DFT results

Q: What does SCAN+rVV10 give for Cu1 Mn1 Zr4 [P4/mmm, No. 123] (remark: doubtful: it includes the strain energy of another functional's geometry)?
A: The enthalpy of formation is -0.04 eV/atom.

Q: What does PBEsol give for NdPd2Sn2 [I4/mmm] (-3% uniaxial strain along [100]) (remark: doubtful)?
A: The DOS near EF (about ±0.2 eV) is 2.047 states/eV per atom and the degree of spin polarisation around EF is 68.16 %.

Q: What does PBEsol give for Cu1 Ga2 P1 S2 [I-4m2, No. 119] (+1.5% strain applied along the [001] axis)?
A: The average volume per atom is 18.9 Å^3/atom.

Q: What does r²SCAN give for Hf1 In1 S2 [R-3m, No. 166]?
A: The enthalpy of formation is -1.32 eV/atom.

Task: estimate the PBEsol result for Ce1 Ga1 [Cmcm, No. 63] ((001) plane strained biaxially by -2%).
Answer: calculated energy gap 0.00 eV

Task: estimate the r2SCAN+rVV10 result for W3GaC2 [P63/mmc] (remark: doubtful: it includes the strain energy of another functional's geometry).
Answer: enthalpy of formation 0.17 eV/atom

Q: What does HSE06+D3 give for C5H6N2O5 [P-1, No. 2]?
A: The cell length a is 5.868 Å, the cell length b is 6.753 Å, the lattice constant c is 9.499 Å, the mass density is 1.753 g/cm^3 and the mean nearest-neighbour distance is 1.113 Å.
In the lab, it shows a = 5.899, b = 6.929, c = 9.592 Å (single crystal, 298 K, single-crystal X-ray diffraction, on the paper's own axes).

Q: What does EAM (force field) give for Ti12FeCo3 [C2/m] (-3% biaxial strain in the (001) plane, other dimensions held)?
A: The strain energy is 28.24 meV/atom and the avg. in-plane stress (+ = tension) is -10.09 GPa.

Task: estimate the HSE06+D3 result for alpha-CF4 (pressurized to 6 GPa).
Answer: largest C–ligand distance in the first coordination shell 1.321 Å and change in cell volume -25.94 %

Q: What does PBEsol give for anti-CdCl2-type Cs2O [R-3m] (-1.5% biaxial strain in the (0001) plane)?
A: The strain energy is 1.536 meV/atom and the avg. in-plane stress (+ = tension) is -0.452 GPa.

Q: What does MS-PBEl give for Rh8 Zr1 [I4/mmm, No. 139]?
A: The enthalpy of formation is -0.25 eV/atom.

Q: What does PBEsol give for Bi1 S3 Sc4 [I4/mmm, No. 139] (+1% strain applied along the [110] axis)?
A: The average volume per atom is 19.6 Å^3/atom.

Task: estimate the EAM (force field) result for Pd2Pt2Al [I4/mmm] (+2% uniaxial strain along [100]).
Answer: average volume per atom 15.2 Å^3/atom

Q: What does HSE06 give for Al1 Mn1 [Pm-3m, No. 221] (++−− spin pattern)?
A: The highest spin magnetic moment among all atomic sites is 3.390 μB.
Experimentally, Al1 Mn1 (τ, P4/mmm) has an ordered moment of 1.94 μB (for Mn).

Task: estimate the PBEsol+D3 result for Ga1 In1 O4 Zn1 [R3m, No. 160] ((10-10) plane strained biaxially by +1.5%).
Answer: electron effective mass 0.18 m0
Measurements on unstrained Ga1 In1 O4 Zn1 (amorphous) find an electron mass of 0.34 m_e.

Q: What does PBEsol give for Fe1 Mn1 Nb1 [Imma, No. 74] (ε = +2% along [100], all other strain components zero)?
A: The DOS near EF (about ±0.2 eV) is 1.336 states/eV per atom, the strain energy is 6.287 meV/atom and the stress along the uniaxial loading direction (positive for tension) is 8.081 GPa.

Q: What does sX-LDA give for As1 Pd1 Sr1 [P-6m2, No. 187]?
A: The ⟨vF⟩ is 6.829 10⁵ m/s.

Q: What does HSE06+D3(BJ) give for Nb2Pt3S6Se4 [P3m1]?
A: The calculated energy gap is 0.00 eV.

Q: What does PBEsol give for Al1 Hf1 Ni1 Pd1 [F-43m, No. 216]?
A: The DOS near EF (about ±0.2 eV) is 0.651 states/eV per atom and the ⟨vF⟩ is 4.186 10⁵ m/s.

Q: What does PBEsol give for TlCuSe [P63/mmc] (remark: doubtful: differences from other cells or methods may come from unequal k-meshes, smearings or other settings)?
A: The shear modulus (VRH average) is 19.42 GPa, the polycrystalline Young's modulus (Hill) is 51.77 GPa, the elastic stiffness constant C11 is 103.2 GPa, the elastic stiffness constant C12 is 66.88 GPa, the elastic stiffness constant C13 is 30.13 GPa and the elastic stiffness constant C33 is 53.23 GPa.

Task: estimate the r²SCAN result for Hf1 In2 Rh4 Si1 [P4/mmm, No. 123] ((001) plane strained biaxially by -2%).
Answer: average volume per atom 15.4 Å^3/atom

Task: estimate the HSE06 result for InGaS3 [P61] (at 4.5 GPa).
Answer: calculated direct gap Eg,dir 3.413 eV
Experiment gives InGaS3 (P61) at ambient pressure a band gap of 2.73 eV (imaging spectroscopic ellipsometry).

Q: What does HSE06 give for C2 Hf2 Ti1 W3 [P3m1, No. 156] ((0001) plane strained biaxially by +2.25%)?
A: The calculated energy gap is 0.00 eV.

Q: What does AM05 give for Fe2 Ga1 La1 [P63/mmc, No. 194]?
A: The magnetic moment per atom is 0.60 μB per atom.

Task: estimate the PET-OMat-S (machine-learned potential) result for Ca1 Fe1 Pd1 Si2 [I-4m2, No. 119].
Answer: shear modulus (VRH average) 64.41 GPa, polycrystalline Young's modulus (Hill) 160.4 GPa, elastic stiffness constant C11 181.2 GPa, elastic stiffness constant C12 59.18 GPa, elastic stiffness constant C13 71.45 GPa and elastic stiffness constant C33 179.1 GPa

Task: estimate the PET-OMat-S (machine-learned potential) result for ordered Mg0.25Hg0.25Zn0.5Te0.25Se0.75 [Cm, No. 8] ((001) plane strained biaxially by +1.5%).
Answer: strain energy 2.011 meV/atom and avg. in-plane stress (+ = tension) 0.760 GPa

Q: What does MS1 give for TaNb [I41/amd]?
A: The average volume per atom is 17.7 Å^3/atom.

Q: What does r²SCAN give for Sn3 Y1 [Cmcm, No. 63] (pressurized to 2 GPa)?
A: The cell length a is 4.360 Å, the cell length b is 22.01 Å, the lattice constant c is 4.329 Å, the mass density is 7.117 g/cm^3, the mean nearest-neighbour distance is 2.955 Å and the average distance from the Sn site to its first coordination shell is 3.062 Å.

Q: What does PBEsol give for As1 Ga7 P3 Sb3 [Imm2, No. 44] (constrained to the In7P3AsSb3 lattice) (remark: doubtful: the cells may differ in a second way, such as a distortion that only some of them made, so their differences needn't come from the stated change)?
A: The mean nearest-neighbour distance is 2.638 Å and the average distance from the Ga site to its 6 nearest neighbors is 2.893 Å.

Q: What does rMS-RPBEl give for Au2 Cu1 Pb1 S4 [I-42m, No. 121] (remark: doubtful: it includes the strain energy of another functional's geometry)?
A: The enthalpy of formation is 0.10 eV/atom.

Task: estimate the MS-PBEl result for Ca4 Mg1 S6 Sr1 [C2/m, No. 12].
Answer: median photon energy of the optical transitions 7.058 eV

Task: estimate the DD-RSH-CAM result for C6H2F4O2 [P21/c] (+3% biaxial strain in the (010) plane).
Answer: calculated energy gap 6.63 eV